Calculated properties

formula	symmetry	system	functional	remark	result	experiment
trigonal Al2O6W	P-31m, #162	-3.6% (0001) biaxial strain	PBEsol	-	static k value 20.6	-
cubic BeO2 (beryllium peroxide)	Pa-3, #205	-	HSE06	-	calculated VBM–CBM gap 6.77 eV	-
Al3Ga5C2O8	P1	-	r²SCAN+D4	doubtful: it includes the strain energy of another functional's geometry	Al4CO4–Ga4CO4 mixing energy (Cmc21 endmembers as reference) -2.952 meV/atom	-
tetragonal AlPdRhZn	P4mm, #99	-	PET-MAD-S 1.6 (machine-learned potential)	-	isotropic shear modulus μ (Hill approximation) 72.09 GPa; modulus of elasticity (Hill average) 187.2 GPa; c11 223.2 GPa; c12 128.5 GPa; c13 122.3 GPa; c33 200.9 GPa	-
rhombohedral HgMn3Te4	R3m, #160	-	PBEsol	not the ground state	mean atomic volume 31.3 A^3/atom	-
tetragonal CoPd3	P4/mmm, #123	-	PBEsol	-	lowest optical phonon frequency at Γ (imaginary shown as negative) 114.8 1/cm	-
trigonal CdGa2HfO6	P-3m1, #164	-	HSE06+D3(BJ)	-	calculated smallest direct gap 2.740 eV	-
rhombohedral AuH3Sr	R3m, #160	lattice fixed to that of BaAuH3	SG4	-	calculated VBM–CBM gap 0.81 eV	-
BaAlGaSe4	Ama2	-1.5% uniaxial strain along [001]	PET-OMat-S+D3(BJ) (machine-learned potential)	-	energy difference ΔE with respect to the unstrained lattice 1.331 meV/atom; uniaxial stress σ (positive in tension) -0.997 GPa	-
orthorhombic Fe4GeSi3Y2	Amm2, #38	-2.4% (001) biaxial strain	MS1	-	density of states N(E) averaged over approximately EF ± 0.2 eV 0.967 states/eV per atom	-
L12-ordered AgCu3	-	-	PBEsol	-	bulk resistivity at room temperature 2.5 uOhm cm	-
ZrRu2Si	Fm-3m	-	MS-B86bl	-	mean atomic volume 14.7 A^3/atom	-
monoclinic HfS2Te2Zr	Cm, #8	-	optB88-vdW	-	density of states N(E) averaged over approximately EF ± 0.2 eV 0.114 states/eV per atom	-
rhombohedral HgLi4Sb2	R-3m, #166	-	WC	doubtful: it includes the strain energy of another functional's geometry	enthalpy of formation -0.43 eV atom⁻¹	-
W3Ru	Pm-3n	-	WC	doubtful: it includes the strain energy of another functional's geometry	enthalpy of formation 0.09 eV atom⁻¹	-
monoclinic GaIn3S3Se	Pm, #6	-	LAK	-	calculated VBM–CBM gap 2.34 eV	-
rhombohedral H2HfTe	R-3m, #166	-	RPA@r²SCAN	-	enthalpy of formation -0.53 eV atom⁻¹	-
orthorhombic AgCdSr2	Amm2, #38	-	PBEsol	-	enthalpy of formation -0.28 eV atom⁻¹	-
cubic NbFeSb (niobium iron antimonide)	F-43m, #216	-3% (001) biaxial strain	r2SCAN	-	lowest optical phonon frequency at Γ (imaginary shown as negative) 192.1 1/cm; average κL at 300 K 34.87 W m⁻¹ K⁻¹; κph(300 K) perpendicular to the c axis 36.90 W m⁻¹ K⁻¹; lattice contribution to the c-axis thermal conductivity at 300 K 30.80 W m⁻¹ K⁻¹; κl,avg (300 K, no isotope scattering) 35.26 W m⁻¹ K⁻¹	unstrained NbFeSb (F-43m): thermal conductivity 14 W/(m K) (polycrystal, 295 K, laser flash), thermal conductivity 17 W/(m K) (polycrystal, 295 K)
trigonal BaO8SSeSr	P3m1, #156	-	HSE06	-	calculated VBM–CBM gap 6.21 eV	-
tetragonal Ga3LaPd	I4mm, #107	-	r2SCAN	-	mass per unit volume 7.537 g/cm³; average nearest-neighbor distance ⟨dNN⟩ 2.641 Å; a 4.356 Å; unit-cell edge length c 10.56 Å; average distance from the Pd site to its 5 nearest neighbors 2.498 Å	-
tetragonal Al2GeSe	I-42d, #122	-	EV93	-	calculated smallest direct gap 1.794 eV	-
rhombohedral InS (indium(II) sulfide)	R-3m, #166	-2% (0001) biaxial strain	PET-OMAD-S+D3(BJ) (machine-learned potential)	-	energy difference ΔE with respect to the unstrained lattice 6.497 meV/atom; mean in-plane stress σ∥ (positive = tensile) -2.185 GPa	-
rhombohedral CuLaSeTe	R-3m, #166	-	SevenNet-l3i5 (machine-learned potential)	-	c44 3.41 GPa; Poisson's ratio νH in the Hill approximation 0.450; polycrystalline longitudinal elastic wave velocity vl 3.037 km/s; transverse wave speed cT in a polycrystalline solid 0.919 km/s; Debye temperature (elastic) 103.2 K	-
1T-silicon ditelluride	-	uniaxial [11-20] strain of -2%	rVV10	-	mean atomic volume 28.6 A^3/atom	-
hexagonal LaPdSi	P-6m2, #187	under uniaxial strain of +2.4% in the [1-100] direction, other dimensions fixed	r²SCAN-L	-	density of states N(E) averaged over approximately EF ± 0.2 eV 0.802 states/eV per atom; Fermi velocity averaged over the Fermi surface 3.580 10⁵ m/s; energy difference ΔE with respect to the unstrained lattice 4.554 meV/atom; uniaxial stress σ (positive in tension) 3.272 GPa	-
monoclinic V2S5 (vanadium(V) sulfide)	P21/m, #11	-	r²SCAN+D3(BJ)	-	a 7.517 Å; b-axis length 4.464 Å; unit-cell edge length c 8.391 Å; mass per unit volume 3.094 g/cm³; average nearest-neighbor distance ⟨dNN⟩ 2.150 Å; lattice angle β of the conventional cell 92.04 degrees	V2S5 (phase not stated): density 3 g/cm³ (288 to 298 K)
PbRu2O6	P-31m	-	GAM	without LO-TO splitting	ω_max(Γ) 584 1/cm	-
orthorhombic Hg3MgSe2Te2	Cmm2, #35	-	r2SCAN	without LO-TO splitting	ω_max(Γ) 281 1/cm	-
orthorhombic Al3AsP2	Imm2, #44	-	PBEsol	-	mean atomic volume 21.2 A^3/atom	-
paramontroseite VO2	Pnma	+5.4% shear strain between [001] and [100]	LDA	-	density of states N(E) averaged over approximately EF ± 0.4 eV 0.617 states/eV per atom; electron spin polarization in an energy window around EF 63.46 %; largest atomic spin magnetic moment 0.984 Bohr magnetons	-
P4SeS	P-1	-	r²SCAN+D3(BJ)	-	hole effective mass mh* harmonically averaged over directions 0.554 m_e; max. Γ phonon freq. (computed cell) 478.2 1/cm; P2Se–P2S mixing energy (P21/m endmembers as reference) -1.742 meV/atom	-